{"compound": "Ca₂CuMg₃", "space_group": "R-3m", "method": "DFT-PBEsol", "elastic tensor component C33 [GPa]": 60.78, "elastic tensor component C44 [GPa]": 20.45, "direction-averaged Drude plasma frequency [eV]": 5.045, "ħω_p,ab [eV]": 5.104, "intraband plasma frequency ωp (E ∥ c) [eV]": 4.927, "direction-averaged ρλ [10⁻¹⁶ Ω m²]": 12.96}
{"compound": "CaO₃Pt", "space_group": "Cmcm", "method": "DFT (LDA)", "enthalpy of formation [eV/atom]": -2.0}
{"compound": "epsilon-InSe", "space_group": "P-6m2", "system": "+2.4% uniaxial strain along [0001]", "method": "rVV10", "remark": "doubtful: differences from other cells or methods may come from unequal k-meshes, smearings or other settings; without LO-TO splitting", "maximum zone-center phonon frequency (no LO-TO splitting) [cm-1]": 212, "observed": "unstrained InSe (P-6m2): highest zone-centre phonon = 226 cm⁻¹ (Raman scattering)"}
{"compound": "Pt₂S₂SiSn", "space_group": "P2₁", "method": "PET-MAD-S 1.6 (machine-learned potential)", "volume per atom [A^3/atom]": 18}